Simulation summary

With r²SCAN+D3(BJ), we obtain for Al3As2Sb (I-4m2) a hole mass (harmonic mean over directions) of 0.243 m_e. Calculations on Bi2InGaO6 (P-6m2) with PBE0@PBE yield a computed band gap of 3.03 eV. Calculations on SrHfCO (P3m1) with MACE-MPA-0 (machine-learned potential) yield a volume of 18.4 Å³/atom. With EAM (force field), we obtain for Al (Im-3m) (remark: doubtful: the cell is unstable against strain in DFT) an elastic constant C11 of 70.20 GPa, an elastic constant C12 of 72.53 GPa and an elastic constant C44 of 29.96 GPa. With DFT-PBEsol, we obtain for Ca2ZrTaO6 (P4/mmm) a density of states within about 0.2 eV of the Fermi level of 0.189 states/eV per atom. With DFT-PBEsol, we obtain for a 2D sheet of SbI3 (antimony triiodide) (+1.6% in-plane biaxial strain) an energy relative to the unstrained cell of 1.246 meV/atom and a mean in-plane stress, positive in tension of 0.243 N/m. With optB88-vdW, we obtain for ZrMoSe3Te (P3m1) (biaxially strained by -2.4% in the (0001) plane) a density of states within about 0.2 eV of the Fermi level of 0.518 states/eV per atom, an energy relative to the unstrained cell of 11.26 meV/atom and a mean in-plane stress, positive in tension of -2.839 GPa. Calculations on NbRu (P4/mmm) with DFT-PBE yield an energy of formation of -0.19 eV/atom. With PBE+D3(BJ), we obtain for KNaLi2Se2 (P4mm) (biaxially strained by -1% in the (001) plane) a computed band gap of 2.37 eV. Calculations on h-boron nitride (P6_3/mmc) (biaxially strained by +1% in the (0001) plane) with r²SCAN+rVV10 yield a strain normal to the (0001) plane of 0.194 %. In the lab, Sc (P63/mmc) shows a longitudinal speed of sound of 5.57 km/s, a transverse speed of sound of 3.07 km/s and a Debye temperature of 360 K (calorimetric, low-temperature limit). In the lab, Sc (hcp, α, P63/mmc) shows a Poisson's ratio of 0.279 (298 K). With DFT-PBE, we obtain for Sc (scandium) (Fm-3m) a Poisson's ratio (Hill average) of 0.309, a longitudinal speed of sound in a polycrystal of 5.180 km/s, a transverse speed of sound in a polycrystal of 2.721 km/s and an elastic Debye temperature of 311.4 K. Experimentally, Cd4HgTe5 (alloy, F-43m) has a band gap of 1.05 eV (300 K, optical transmission). With SCAN, we obtain for Cd4HgTe5 (Imm2) a computed band gap of 0.48 eV. Calculations on a sheet of BiSbTe3 (+1.6% biaxial strain in its plane) with DFT (LDA) yield a computed smallest direct gap of 0.928 eV. With SCAN, we obtain for MgAl (P-6m2) an energy relative to the CuPt type structure of 17.11 meV/atom. Calculations on HfRu2IrO8 (C2/m) ([100] axis strained uniaxially by -1.2%) with DFT (LDA) yield a density of states within about 0.4 eV of the Fermi level of 0.648 states/eV per atom. Calculations on HfNb2TiO8 (Pmm2) with DFT-PBEsol yield a net moment of 0.04 μB/atom.